DFT results

In₃GeO₆ (space group Cmc2₁, no. 36)
functional: r2SCAN
modulus of elasticity in shear: 46 GPa
modulus of elasticity in tension: 125 GPa

AcVO₃ (space group Pm-3m, no. 221)
functional: r2SCAN
modulus of elasticity in shear: 104 GPa
modulus of elasticity in tension: 264 GPa

TmTa₂B₆ (space group P6/mmm, no. 191)
functional: r2SCAN
modulus of elasticity in shear: 223 GPa
modulus of elasticity in tension: 525 GPa

Y₃Sb₂Te (space group Immm, no. 71)
functional: r2SCAN+rVV10
modulus of elasticity in shear: 41 GPa
modulus of elasticity in tension: 102 GPa

Sr₃Al₂O₆ (tristrontium aluminate) (space group I4/mmm, no. 139)
functional: r2SCAN+rVV10
modulus of elasticity in shear: 78 GPa
modulus of elasticity in tension: 196 GPa

Sc₃As₂Te (space group I4/mmm, no. 139)
functional: r2SCAN
modulus of elasticity in shear: 55 GPa
modulus of elasticity in tension: 135 GPa

Nb₈TlC₄ (space group C2/m, no. 12)
functional: r2SCAN
modulus of elasticity in shear: 93 GPa
modulus of elasticity in tension: 242 GPa

wurtzite ZnS (space group P63mc)
functional: r2SCAN
modulus of elasticity in shear: 35 GPa
modulus of elasticity in tension: 92 GPa
experimental value: shear modulus = 33.3 GPa (single crystal), Young's modulus = 87.3 GPa (single crystal)

CuCd₄Se₅ (space group I-4, no. 82)
functional: r2SCAN
modulus of elasticity in shear: 13 GPa
modulus of elasticity in tension: 35 GPa

Hf₂ZrN (space group Cmmm, no. 65)
functional: r2SCAN
modulus of elasticity in shear: 81 GPa
modulus of elasticity in tension: 205 GPa

Cu₂AlS₃ (space group Cc, no. 9)
functional: r2SCAN+rVV10
modulus of elasticity in shear: 29 GPa
modulus of elasticity in tension: 80 GPa

orthorhombic zinc monoarsenide
functional: r2SCAN+rVV10
modulus of elasticity in shear: 45 GPa
modulus of elasticity in tension: 113 GPa

tetragonal LaVO4 (space group I41/amd)
functional: r2SCAN+rVV10
modulus of elasticity in shear: 34 GPa
modulus of elasticity in tension: 93 GPa

chalcopyrite silver aluminium diselenide (space group I-42d, no. 122)
functional: r2SCAN+rVV10
modulus of elasticity in shear: 16 GPa
modulus of elasticity in tension: 44 GPa

BaPdS₂ (space group Cmcm, no. 63)
functional: r2SCAN+rVV10
modulus of elasticity in shear: 22 GPa
modulus of elasticity in tension: 58 GPa

Heusler ScNi₂Ga
functional: r2SCAN
modulus of elasticity in shear: 57 GPa
modulus of elasticity in tension: 151 GPa

RbGeB₃O₇ (space group Pna2₁, no. 33)
functional: r2SCAN
modulus of elasticity in shear: 23 GPa
modulus of elasticity in tension: 56 GPa

Fe₅Pd (space group Cmmm, no. 65)
functional: r2SCAN
modulus of elasticity in shear: 58 GPa
modulus of elasticity in tension: 156 GPa

Ag₂MgGeO₄ (space group I-4, no. 82)
functional: r2SCAN
modulus of elasticity in shear: 12 GPa
modulus of elasticity in tension: 35 GPa

alpha-V₄As₃
functional: r2SCAN
modulus of elasticity in shear: 81 GPa
modulus of elasticity in tension: 191 GPa

RaY2NiO5 (space group Immm)
functional: r2SCAN
modulus of elasticity in shear: 76 GPa
modulus of elasticity in tension: 193 GPa

La₃B₂N₅ (space group P2₁/c, no. 14)
functional: r2SCAN
modulus of elasticity in shear: 71 GPa
modulus of elasticity in tension: 180 GPa

UOsGa₃ (space group Pm-3m, no. 221)
functional: r2SCAN
modulus of elasticity in shear: 84 GPa
modulus of elasticity in tension: 209 GPa

Sr₂Y₃Te₆ (space group C2/m, no. 12)
functional: r2SCAN+rVV10
modulus of elasticity in shear: 25 GPa
modulus of elasticity in tension: 61 GPa

BaPb₆Sn₂ (space group P4/mmm, no. 123)
functional: r2SCAN
modulus of elasticity in shear: 9 GPa
modulus of elasticity in tension: 26 GPa

SrMg₄Pd (space group Pmma, no. 51)
functional: r2SCAN
modulus of elasticity in shear: 19 GPa
modulus of elasticity in tension: 49 GPa

Pd3Ge2 (space group Cmcm)
functional: r2SCAN
modulus of elasticity in shear: 48 GPa
modulus of elasticity in tension: 129 GPa

Cr2Ru (space group I4/mmm)
functional: PBEsol
modulus of elasticity in shear: 100 GPa
modulus of elasticity in tension: 269 GPa

xenotime-type scandium orthoarsenate
functional: r2SCAN
modulus of elasticity in shear: 77 GPa
modulus of elasticity in tension: 199 GPa

Y₂Ga₃ (space group Cmcm, no. 63)
functional: r2SCAN
modulus of elasticity in shear: 57 GPa
modulus of elasticity in tension: 136 GPa

CdAl₄As₄S (space group Cm, no. 8)
functional: r2SCAN
modulus of elasticity in shear: 36 GPa
modulus of elasticity in tension: 91 GPa

Ag₂GeS₃ (space group Cmc2₁, no. 36)
functional: r2SCAN
modulus of elasticity in shear: 14 GPa
modulus of elasticity in tension: 40 GPa